Simulation summary

At the revPBE+D3(BJ) level, LiF2H in R-3m (-1% biaxial strain parallel to (0001)) shows a calculated Eg^dir of 8.577 eV. At the HSE06@PBE level, WMo3S3Se5 in P3m1 (+3% biaxial strain parallel to (0001)) shows a calculated Eg^dir of 1.365 eV. According to HSE06@PBE, InGa3Al2As6 (indium gallium aluminum arsenide) in P3m1 (-0.5% biaxial strain parallel to (11-20)) has a calculated Eg^dir of 1.029 eV. In experiments on unstrained HgSe (F-43m), the band gap is 0.0 eV (zero-gap material). According to GW (G0W0 from PBE), cinnabar-type mercury selenide in P3221 (+2.25% biaxial strain parallel to (0001)) has a calculated Eg^dir of 1.336 eV. According to RPBE, SnSiC2 in P3m1 (-1.2% biaxial strain parallel to (0001)) has a calculated Eg^dir of 1.500 eV. At the GFN1-xTB (tight binding) level, ZrTi3O8 (zirconium titanium oxide) in P2 (P = 5 GPa) shows a calculated Eg^dir of 1.860 eV. Measurements on MgZnO2 (alloy, P63mc) find a band gap of 4.5 eV (film). According to GW (G0W0 from PBE), MgZnO2 in P3m1 (+1% biaxial strain in the (0001) plane) has a calculated Eg^dir of 3.538 eV. According to LDA, Zn2GaAl3O8 in Cm (+3% uniaxial strain along [010], other dimensions held) has a calculated Eg^dir of 2.109 eV. According to HSE06@PBE, CdAlS2Cl in P2/m (P = 1.5 GPa) has a calculated Eg^dir of 2.560 eV. At the HSE06@PBE level, HfSnGeSi3N8 in Pm (P = 3 GPa) shows a calculated Eg^dir of 3.316 eV. At the HSE06@PBE level, Ga8P7As in F-43m (+0.75% biaxial strain in the (111) plane) shows a calculated Eg^dir of 2.020 eV. According to HSE06@PBE, double perovskite LiBa2ReO6 has a calculated Eg^dir of 3.651 eV. Experiment gives BN (hexagonal (h-BN), P63/mmc) a smallest direct gap of 6.45 eV (film, doped, 300 K, photocurrent excitation spectroscopy). At the HSE06@PBE level, hexagonal boron nitride (-3% biaxial strain parallel to (0001)) shows a calculated Eg^dir of 5.086 eV. At the PBE0 level, InB2N2P in P3m1 shows a calculated Eg^dir of 1.957 eV. When In3PAs2 (alloy, F-43m) is measured, the band gap is 0.7 eV (0 K, transmission edge and photoluminescence). According to PBE0, In3PAs2 in P3m1 has a calculated Eg^dir of 1.045 eV. As measured, unstrained CdSe (wurtzite, P63mc) has a band gap of 1.73 eV. At the HSE level, wurtzite cadmium selenide in P63mc (+2.4% equibiaxial strain in (0001), other strain components zero) shows a calculated Eg^dir of 1.044 eV. According to r²SCAN+rVV10, In2Ga3AlN6 in P3m1 has a calculated Eg^dir of 0.891 eV. At the GGA-PBE level, LuYO3 (lutetium yttrium oxide) in P3m1 shows a calculated Eg^dir of 4.097 eV. According to GGA-PBE, CsScMo2O8 in P-3m1 (+0.5% uniaxial strain along [1-100]) has a calculated Eg^dir of 3.619 eV. According to HSE, a 2D sheet of HfZrSnSe6 (hafnium zirconium tin selenide) (using the HfZrTiSe6 cell parameters) has a calculated Eg^dir of 1.092 eV. At the HSE06@PBE level, Sr2ZrSnO6 (strontium zirconium tin oxide) in P4/mbm shows a calculated Eg^dir of 4.666 eV. At the GGA-PBEsol level, CsKAs2F12 in P-1 shows a calculated Eg^dir of 5.407 eV. According to GW (G0W0 from PBE), lithium sulfide in Fm-3m (P = 4 GPa) has a calculated Eg^dir of 6.397 eV. At the PBE+D3(BJ) level, barium iodide in P-3m1 shows a calculated Eg^dir of 3.916 eV. According to HSEsol, a sheet of SnO has a calculated Eg^dir of 3.605 eV. At the HSE06@PBE level, Ge4SSeTe2 in Pm shows a calculated Eg^dir of 1.151 eV. According to r²SCAN, TiSnSi2O8 in P3 (P = 4 GPa) has a calculated Eg^dir of 4.356 eV. At the revTPSS level, manganese metagermanate ilmenite ([0001] axis strained uniaxially by -1.2%) shows a calculated Eg^dir of 1.301 eV. In experiments on CdTe (F-43m), the band gap is 1.44 eV (cubic, direct). At the GGA-PBEsol level, cubic cadmium telluride shows a calculated Eg^dir of 0.551 eV. According to GGA-PBEsol, Mg3CdN2I2 in Cmm2 ([010] axis strained uniaxially by +0.8%) has a calculated Eg^dir of 1.057 eV. According to GW (G0W0 from PBE), Sc2GaAlO6 (scandium gallium aluminum oxide) in P-6m2 (-2.4% biaxial strain parallel to (0001)) has a calculated Eg^dir of 5.398 eV. According to GGA-PBEsol, Ba2HfPbO6 (barium hafnium lead oxide) in P4/mmm (+1.5% biaxial strain parallel to (001)) has a calculated Eg^dir of 0.797 eV.